Compound & Space group & Theory & Result & lab value \\
\hline
Mn2FeGe & F-43m & MACE-MPA-0 (machine-learned potential) & VRH Poisson's ratio 0.282; longitudinal acoustic velocity (polycrystalline average) 5.264 km/s; S-wave velocity of the polycrystalline material 2.903 km/s; elastic-constant Debye temperature T_D 422.6 K & - \\
Ni8N & Fm-3m & SevenNet-l3i5 (machine-learned potential) & VRH Poisson's ratio 0.388; longitudinal acoustic velocity (polycrystalline average) 6.334 km/s; S-wave velocity of the polycrystalline material 2.708 km/s; elastic-constant Debye temperature T_D 416.7 K & - \\
TiPdNiAl & F-43m & MACE-MPA-0 (machine-learned potential) & VRH Poisson's ratio 0.410 & - \\
LiCo2Si & Fm-3m & DFT-LDA & VRH Poisson's ratio 0.236; longitudinal acoustic velocity (polycrystalline average) 7.588 km/s; S-wave velocity of the polycrystalline material 4.462 km/s; elastic-constant Debye temperature T_D 692.4 K & - \\
aluminum niobate & Fd-3m & PET-MAD-S 1.6 (machine-learned potential) & VRH Poisson's ratio 0.362; longitudinal acoustic velocity (polycrystalline average) 7.953 km/s; S-wave velocity of the polycrystalline material 3.694 km/s; elastic-constant Debye temperature T_D 537.9 K & - \\
WCo4Cu & F-43m & PET-OMat-S (machine-learned potential) & VRH Poisson's ratio 0.313; longitudinal acoustic velocity (polycrystalline average) 5.358 km/s; S-wave velocity of the polycrystalline material 2.798 km/s; elastic-constant Debye temperature T_D 412.1 K & - \\
Sr2Au & Fm-3m & PET-OMat-S (machine-learned potential) & VRH Poisson's ratio 0.393 & - \\
HfFe4Zn & F-43m & SevenNet-l3i5 (machine-learned potential) & VRH Poisson's ratio 0.360; longitudinal acoustic velocity (polycrystalline average) 4.837 km/s; S-wave velocity of the polycrystalline material 2.261 km/s; elastic-constant Debye temperature T_D 323.9 K & - \\
Y3ZnN & Pm-3m & PET-MAD-S 1.6 (machine-learned potential) & VRH Poisson's ratio 0.218; longitudinal acoustic velocity (polycrystalline average) 5.286 km/s; S-wave velocity of the polycrystalline material 3.175 km/s; elastic-constant Debye temperature T_D 375.1 K & - \\
HfFeZn4 & F-43m & DFT (PBEsol) & VRH Poisson's ratio 0.270; longitudinal acoustic velocity (polycrystalline average) 5.042 km/s; S-wave velocity of the polycrystalline material 2.832 km/s; elastic-constant Debye temperature T_D 391.9 K & - \\
B1 zirconium carbide & - & r2SCAN meta-GGA & VRH Poisson's ratio 0.200; longitudinal acoustic velocity (polycrystalline average) 8.395 km/s; S-wave velocity of the polycrystalline material 5.142 km/s; elastic-constant Debye temperature T_D 717.2 K & Poisson's ratio = 0.192, longitudinal speed of sound = 8.24 km/s (298 K), Debye temperature = 587 K (diffraction) \\
YLa3O & Pm-3m & SevenNet-l3i5 (machine-learned potential) & VRH Poisson's ratio 0.369; longitudinal acoustic velocity (polycrystalline average) 3.475 km/s; S-wave velocity of the polycrystalline material 1.583 km/s; elastic-constant Debye temperature T_D 174.6 K & - \\
VRu3 & Pm-3m & DFT (PBEsol) & VRH Poisson's ratio 0.287; longitudinal acoustic velocity (polycrystalline average) 6.780 km/s; S-wave velocity of the polycrystalline material 3.707 km/s; elastic-constant Debye temperature T_D 519.9 K & - \\
C15 TaV2 & Fd-3m & r2SCAN meta-GGA & VRH Poisson's ratio 0.423; longitudinal acoustic velocity (polycrystalline average) 4.902 km/s; S-wave velocity of the polycrystalline material 1.794 km/s; elastic-constant Debye temperature T_D 246.4 K & Poisson's ratio = 0.375 (300 K, resonant ultrasound spectroscopy), Debye temperature = 295 K (polycrystal, from elastic constants, resonant ultrasound spectroscopy) \\
Nb3Zn & Pm-3n & SevenNet-0 (machine-learned potential) & VRH Poisson's ratio 0.414; longitudinal acoustic velocity (polycrystalline average) 4.801 km/s; S-wave velocity of the polycrystalline material 1.837 km/s; elastic-constant Debye temperature T_D 239.9 K & - \\
nickel disilicide & Fm-3m & HSE06 hybrid DFT & VRH Poisson's ratio 0.351; longitudinal acoustic velocity (polycrystalline average) 6.872 km/s; S-wave velocity of the polycrystalline material 3.293 km/s; elastic-constant Debye temperature T_D 468.7 K & - \\
Ta3Pt & Pm-3n & PET-MAD-S 1.6 (machine-learned potential) & VRH Poisson's ratio 0.407; longitudinal acoustic velocity (polycrystalline average) 3.585 km/s; S-wave velocity of the polycrystalline material 1.422 km/s; elastic-constant Debye temperature T_D 186.2 K & - \\
ordered CaMg0.75Cd0.25 & Im-3m & PET-OMat-S (machine-learned potential) & VRH Poisson's ratio 0.269; longitudinal acoustic velocity (polycrystalline average) 4.279 km/s; S-wave velocity of the polycrystalline material 2.405 km/s; elastic-constant Debye temperature T_D 255.1 K & - \\
TiRhNi4 & F-43m & r2SCAN meta-GGA & VRH Poisson's ratio 0.295; longitudinal acoustic velocity (polycrystalline average) 6.417 km/s; S-wave velocity of the polycrystalline material 3.459 km/s; elastic-constant Debye temperature T_D 505.4 K & - \\
Ta2MoFe & P4/mmm & DFT-LDA & VRH Poisson's ratio 0.348; longitudinal acoustic velocity (polycrystalline average) 5.064 km/s; S-wave velocity of the polycrystalline material 2.444 km/s; elastic-constant Debye temperature T_D 333.4 K & - \\
RbBaP & F-43m & PET-OMat-S (machine-learned potential) & VRH Poisson's ratio 0.366; longitudinal acoustic velocity (polycrystalline average) 3.074 km/s; S-wave velocity of the polycrystalline material 1.415 km/s; elastic-constant Debye temperature T_D 138.8 K & - \\
PdGa & Pm-3m & r2SCAN meta-GGA & VRH Poisson's ratio 0.411; longitudinal acoustic velocity (polycrystalline average) 4.380 km/s; S-wave velocity of the polycrystalline material 1.704 km/s; elastic-constant Debye temperature T_D 235.4 K & - \\
bcc molybdenum & - & r2SCAN meta-GGA & VRH Poisson's ratio 0.297; longitudinal acoustic velocity (polycrystalline average) 6.591 km/s; S-wave velocity of the polycrystalline material 3.542 km/s; elastic-constant Debye temperature T_D 470.8 K & Poisson's ratio = 0.3 (bcc, polycrystal, from sound speeds), longitudinal speed of sound = 6300 m/s (typical value), transverse speed of sound = 3510 m/s, Debye temperature = 460 K (bcc) \\
LiLuPdGe & F-43m & DFT (PBEsol) & VRH Poisson's ratio 0.307; longitudinal acoustic velocity (polycrystalline average) 4.178 km/s; S-wave velocity of the polycrystalline material 2.203 km/s; elastic-constant Debye temperature T_D 290.8 K & - \\
HfAuIn & F-43m & DFT (PBEsol) & VRH Poisson's ratio 0.301; longitudinal acoustic velocity (polycrystalline average) 4.048 km/s; S-wave velocity of the polycrystalline material 2.158 km/s; elastic-constant Debye temperature T_D 257.6 K & - \\
Ca3MgN & Pm-3m & HSE06 hybrid DFT & VRH Poisson's ratio 0.211; longitudinal acoustic velocity (polycrystalline average) 6.460 km/s; S-wave velocity of the polycrystalline material 3.911 km/s; elastic-constant Debye temperature T_D 439.5 K & - \\